Crystal  Space group  Case  Theory  Remark  Result  measured
V3NbNi2  P4/mmm  -  GGA-PBEsol  -  elastic constant C33 316.5 GPa; elastic constant C44 48.19 GPa; Poisson's ratio (Hill average) 0.410  -
La2InO2  I4/mmm  (001) plane strained biaxially by +0.8%  r²SCAN+SOC  -  energy relative to the unstrained cell 1.546 meV/atom; mean in-plane stress, positive in tension 0.565 GPa  -
Mn3Si  Pm-3n  -  GGA-PBEsol  -  volume 10.7 Å³/atom  Mn3Si (Fm-3m): volume = 11.67 Å³/atom (diffraction)
AgAuSnO2  C2/c  -  GGA-PBEsol  -  mean electron mass 0.41 m_e  -
C5H13Cl3N2Zn  P21  -  LDA  doubtful: it includes the strain energy of another functional's geometry  energy of formation -0.51 eV/atom  -
VSn  P6/mmm  +1% biaxial strain in the (10-10) plane  PBEsol+DMFT  -  largest lasting moment of a d shell in the paramagnet 0.519 μB; largest instantaneous moment of a d shell 1.995 μB; mass enhancement of the quasiparticles 1.593  -
Ag2HgGeSe2Te2  P1  67% unlike-species pairs, P1 ordering  GGA-PBEsol  -  volume 28.5 Å³/atom  -
AsSe2  R-3m  -  OFR2  doubtful: it includes the strain energy of another functional's geometry  energy of formation -0.02 eV/atom  -